Simulation summary

Formula; Symmetry; System; experiment; Theory; Remark; Result
tetragonal sodium metaniobate; P4/mbm; -; -; PBEsol; doubtful; mean electron effective mass 0.40 electron masses
Ag5CuSn2; Pmm2; +2.4% uniaxial strain along [100]; -; PBE; -; volume 18.8 Å³ per atom
cadmium zinc oxide (CdZn2O3); I-4m2; -; -; PET-MAD-S 1.6+D3(BJ) (machine-learned potential); without LO-TO splitting; highest zone-center phonon frequency 530 cm⁻¹
MgAl2S2Se2; R-3m; -1.6% biaxial strain in the (0001) plane; -; PBE+D3(BJ); -; "lattice constant a 3.725 Å; lattice constant c 37.66 Å; density 3.307 g/cm³; mean distance to the nearest neighbour 2.292 Å; shortest distance from Mg to its first shell of neighbours 2.538 Å; longest distance from Mg to its first shell of neighbours 2.538 Å"
SbVTe4; Pmn21; -; -; PBE+D3(BJ); -; volume 26.1 Å³ per atom
titanium disulphide (TiS2); -; sheet, lattice parameters set to TiSe2 values; -; LDA; -; ionization potential 6.01 eV
NbTa3C3Si; Immm; -; -; PBEsol; -; density of states within about 0.2 eV of the Fermi level 0.446 states/eV per atom
PbAl2TiO6; P4/mmm; -; -; SCAN; -; volume 9.9 Å³ per atom
C; -; sheet; -; r2SCAN; -; work function 4.28 eV
famatinite Cu3SbS4; I-42m; +1.5% biaxial strain in the (001) plane; -; PBEsol; -; "energy relative to the unstrained cell 1.980 meV/atom; mean in-plane stress, positive in tension 1.146 GPa"
RbLiH2; P4/mmm; -; -; PET-OMAD-S (machine-learned potential); -; formation energy -0.03 eV per atom
thulium manganese germanide (TmMnGe); Pnma; -; a = 6.949, b = 4.056, c = 8.066 Å (diffraction, on the paper's own axes); PBE; -; "lattice constant a 6.936 Å; lattice constant b 4.089 Å; lattice constant c 7.904 Å"
AgIn2Sn2; I4/mmm; -; -; PBE+D3(BJ); -; calculated band gap 0.00 eV
lead titanium tantalum oxide (Pb2TiTaO6); Fm-3m; under an applied pressure of 4 GPa; -; PBEsol; -; density of states within about 0.2 eV of the Fermi level 0.281 states/eV per atom
Mo3WSe2Te6; P3m1; uniaxial strain ∥ [0001]: +0.75%; -; rVV10; -; volume 25.4 Å³ per atom
CaB2CrO6; R-3; -; -; PBE; -; formation energy -2.43 eV per atom